First-principles data

HSE06@PBE run on Mg2CdSnO4 (magnesium cadmium tin oxide) (Pm), V_O^{×} (next to 2 Cd, 1 Mg and 1 Sn), 32-atom cell finished: calculated widest gap in the density of states around E_F = 1.239 eV, calculated highest occupied to lowest unoccupied eigenvalue gap = 1.239 eV
DFT (LDA) run on wurtzite AlAs (P63mc), Si_Al, 12.5% Si finished: calculated widest gap in the density of states around E_F = 0.601 eV, calculated highest occupied to lowest unoccupied eigenvalue gap = 0.000 eV; vs experiment: undoped AlAs (F-43m): band gap 2.16 eV (approximate)
DFT-PBE run on Sc2InAl2N5 (scandium indium aluminum nitride) (R-3m), Ga_Al, 1 in 8 finished: calculated widest gap in the density of states around E_F = 0.899 eV, calculated highest occupied to lowest unoccupied eigenvalue gap = 0.899 eV
HSE03 run on Al2SeS, sheet finished: calculated widest gap in the density of states around E_F = 2.630 eV, calculated highest occupied to lowest unoccupied eigenvalue gap = 2.630 eV
DFT (LDA) run on beta-Si3N4 (P63/m) finished: calculated widest gap in the density of states around E_F = 3.958 eV, calculated highest occupied to lowest unoccupied eigenvalue gap = 3.958 eV; vs experiment: Si3N4 (amorphous): band gap 5.0 eV (approximate value)
DFT (r2SCAN) run on Ga2AlPAs2 (I-4m2), Hg_Al, 1 in 5 finished: calculated widest gap in the density of states around E_F = 1.598 eV, calculated highest occupied to lowest unoccupied eigenvalue gap = 0.000 eV
DFT (r2SCAN) run on Sr2ZrTiO6 (strontium zirconium titanium oxide) (I4/m) finished: calculated widest gap in the density of states around E_F = 3.153 eV, calculated highest occupied to lowest unoccupied eigenvalue gap = 3.153 eV
PBE0 run on hexagonal ZnTe (P63mc), Bi_Te, 1 in 18 finished: calculated widest gap in the density of states around E_F = 1.585 eV, calculated highest occupied to lowest unoccupied eigenvalue gap = 0.797 eV, maximum spin magnetic moment on a single atom = 0.285 Bohr magnetons; vs experiment: ZnTe (P63mc): band gap 2.3 eV (nanostructure, micro-photoluminescence of single nanowires at room temperature)
hybrid DFT (HSE06) run on HfVO4 (Pmn21) finished: calculated widest gap in the density of states around E_F = 2.836 eV, calculated highest occupied to lowest unoccupied eigenvalue gap = 2.836 eV, maximum spin magnetic moment on a single atom = 1.031 Bohr magnetons
PBE+D3(BJ) run on ordered W0.5Mo0.5S2 (R3m), W_Mo^{×}, 24-atom cell finished: calculated widest gap in the density of states around E_F = 0.814 eV, calculated highest occupied to lowest unoccupied eigenvalue gap = 0.814 eV; vs experiment: W0.5Mo0.5S2 (R3m): optical gap 1.87 eV (nanostructure, 1 layer, 295 K, reflectance contrast)
DFT (LDA) run on intermetallic LiBaBi (P-62m) finished: calculated widest gap in the density of states around E_F = 0.514 eV, calculated highest occupied to lowest unoccupied eigenvalue gap = 0.514 eV
DFT (LDA) run on Sc2InN3 (scandium indium nitride) (Immm), Ge_N (site 1 of 2), 1 in 15 (remark: doubtful: the moment doesn't fit the electron count, so bands are partly filled on this k-mesh) finished: calculated widest gap in the density of states around E_F = 0.314 eV, calculated highest occupied to lowest unoccupied eigenvalue gap = 0.000 eV
HSE06@PBE run on GaAl2N3 (gallium aluminum nitride) (Cmc21), N_Ga^{×}, 24-atom cell (remark: doubtful) finished: calculated widest gap in the density of states around E_F = 1.474 eV; vs experiment: GaAl2N3 (alloy, P63mc): band gap 4.87 eV (film, optical transmittance and reflectance)
DFT-PBE run on SnGe3Si2N8 (Pm) finished: calculated widest gap in the density of states around E_F = 2.355 eV, calculated highest occupied to lowest unoccupied eigenvalue gap = 2.355 eV
HSE03 run on ordered Ge1.5Si1.5N4 (P31c) finished: calculated widest gap in the density of states around E_F = 4.618 eV, calculated highest occupied to lowest unoccupied eigenvalue gap = 4.618 eV
HSE03 run on HfSSe, S_Se^{×} in a sheet, under +2.4% of biaxial strain in its plane, 36-atom cell finished: calculated widest gap in the density of states around E_F = 1.674 eV, calculated highest occupied to lowest unoccupied eigenvalue gap = 1.674 eV